DFT results

[rev-vdW-DF2] tetragonal Ru-Ni-Cu-Al compound RuNi3CuAl5 (P4mm, tetragonal): volume = 13 Å³ per atom
[DFT (PBE)] BaSrZrTiO6 (Pmm2), +3% biaxial strain in the (001) plane: theoretical smallest direct gap = 2.630 eV
[rVV10] hexagonal boron nitride, -1.5% uniaxial strain along [1-100]: lattice constant a = 2.493 Å, lattice constant c = 6.647 Å, density = 2.283 g/cm³, mean distance to the nearest neighbour = 1.438 Å, shortest distance from B to its first shell of neighbours = 1.438 Å, longest distance from B to its first shell of neighbours = 1.450 Å; vs lab value: unstrained BN (hexagonal, P63/mmc): density 2.25 g/cm³ (theoretical); unstrained BN (hexagonal, h-BN, P63/mmc): a = 2.507 Å (297 K)
[r2SCAN meta-GGA] cubic cuprous oxide (Pn-3m, cubic), +1.5% uniaxial strain along [001], other dimensions held: theoretical band gap = 0.6 eV; vs lab value: unstrained Cu2O (cuprite, Pn-3m): band gap 2.17 eV (single crystal, 1.2 K, optical absorption)
[PET-OMat-S+D3(BJ) (machine-learned potential)] WMoS4 (P-6m2): volume = 18 Å³ per atom
[SCAN] BaSrZr2S6 (P-6m2) (remark: doubtful: the gap is so narrow that the bands may be crossed or inverted): theoretical smallest direct gap = 0.144 eV
[SCAN] zinc-blende mercury telluride: volume = 34 Å³ per atom; vs lab value: volume 33.50 Å³/atom (diffraction)
[MACE-MPA-0+D3(BJ) (machine-learned potential)] Ag2S (Cmcm), +1.5% uniaxial strain along [100] (remark: doubtful: it relaxed to a cell whose proportions differ from the given one's by over 8%): volume = 19 Å³ per atom; vs lab value: unstrained Ag2S (P21/c): volume 18.93 Å³/atom (diffraction)
[RPBE] tetragonal barium calcium tungstate (I4/m, tetragonal) (remark: doubtful: it includes the strain energy of another functional's geometry): formation energy = -2.8 eV per atom
[DFT (PBEsol)] orthorhombic SnWO5 (tin tungsten oxide) (Pmc2_1, orthorhombic), -1% uniaxial strain along [001] (remark: without LO-TO splitting): highest zone-center phonon = 1018 cm⁻¹
[MACE-MPA-0 (machine-learned potential)] rhombohedral BVC2 (R3m, rhombohedral): lowest optical phonon at the zone centre (negative if imaginary) = 98.00 cm⁻¹
[PBE0@PBE] LuAlO3 (I4/mcm): theoretical smallest direct gap = 6.602 eV
[DFT (PBEsol)] orthorhombic Cs2Pb2ClBr5 (Fmm2, orthorhombic), -2.4% biaxial strain in the (010) plane, other dimensions held: hole mass (harmonic mean over directions) = 0.218 m_e, energy relative to the unstrained cell = 6.648 meV/atom, mean in-plane stress, positive in tension = -1.233 GPa
[r2SCAN meta-GGA] cubic PbTiO3 (Pm-3m): theoretical smallest direct gap = 1.964 eV
[MACE-MPA-0 (machine-learned potential)] RuCo2NiSi8 (Cm), +0.75% shear strain between [010] and [001]: energy relative to the unstrained cell = 0.128 meV/atom, shear stress = 0.404 GPa
[rSCAN] orthorhombic Pb4Zr2Sb2O13 (Imm2, orthorhombic), -1.2% uniaxial strain along [100] (remark: doubtful): hole mass (harmonic mean over directions) = 0.961 m_e
[r2SCAN meta-GGA] orthorhombic W-Mo-Ir-Pt compound WMoIrPt (Pmm2, orthorhombic): volume = 15 Å³ per atom
[r2SCAN+D3(BJ)] monoclinic titanium orthosilicate (P2, monoclinic) (remark: without LO-TO splitting): highest zone-center phonon = 1116 cm⁻¹
[DFT (PBEsol)] B2 nitinol: volume = 13 Å³ per atom; vs lab value: TiNi (P21/m): volume 13.68 Å³/atom (diffraction)
[DFT (PBE)] trigonal ordered Sn0.5Si0.5O2 (P-3m1, trigonal): hole mass (harmonic mean over directions) = 2.440 m_e, shear modulus (Hill average) = 24.14 GPa, Young's modulus (Hill average) = 66.91 GPa, elastic constant C11 = 126.4 GPa, elastic constant C12 = 69.09 GPa, elastic constant C13 = 75.17 GPa
[DFT (PBE)] Li3Bi (P63/mmc): theoretical smallest direct gap = 0.841 eV
[DFT (PBE)] monoclinic ZrTiSiGe (Pm, monoclinic): density of states within about 0.2 eV of the Fermi level = 0.279 states/eV per atom
[Stillinger-Weber (force field)] rhombohedral CdZn4S4Se (R3m, rhombohedral), -0.75% biaxial strain in the (0001) plane: volume = 21 Å³ per atom
[MACE-MPA-0+D3(BJ) (machine-learned potential)] rhombohedral PbGePAs (R3m, rhombohedral): formation energy = 0.1 eV per atom